Within r2SCAN+rVV10, AlSeCl (Pnma, No. 62) is found to have an energy above competing phases of -3 meV/atom.
Within r²SCAN, Rb2PdTe2 (rubidium palladium telluride) (Immm, No. 71) is found to have an electronic permittivity of 6.52.
Within r²SCAN, intermetallic Re3Ni (P63/mmc, No. 194) is found to have a volume of 13.6 Å³/atom.
Within r2SCAN+rVV10, CaZnBr4 (calcium zinc bromide) (I41/a, No. 88) is found to have a calculated least direct gap of 3.96 eV.
Within r²SCAN, CuAl(SO4)2 (C2/m, No. 12) is found to have an electronic permittivity of 2.59, a lowest optical vibration of 30 cm⁻¹, a highest vibration at Γ, with the longitudinal shift of 1281 cm⁻¹ and a polar coupling factor 1/ε∞ − 1/ε0 of 0.206.
1T'-tantalum ditelluride (C2/m, No. 12) was studied in r²SCAN, where its root-mean-square Fermi velocity equals 4.06 10⁵ m/s and its mean plasma frequency within the layers in r2SCAN equals 2.68 eV.
Within HSE, Hg2WTe2O8 (P-1, No. 2) is found to have a static dielectric constant of 11.2.
PtTe (platinum telluride) (R-3m, No. 166) was studied in GGA-PBEsol, where its phonon-limited resistivity at 300 K equals 12.5 μΩ cm.
Within HSE, Dy3GaS6 (dysprosium gallium sulfide) (Cmc21, No. 36) (remark: 4f levels left out) is found to have a calculated least direct gap of 3.07 eV. Measurements on Dy3GaS6 (Cmc21) find a band gap of 2.8 eV (powder, optical absorption edge).
LiSr(CO3)F (P-6, No. 174) was studied in r²SCAN, where its static dielectric constant equals 9.9.
Within HSE, K3Ag3As2 (potassium silver arsenide) (R-3m, No. 166) is found to have a formation energy of -0.41 eV/atom.
alpha-Mg3Bi2 (P-3m1) was studied in r²SCAN, where its volume equals 27.9 Å³/atom.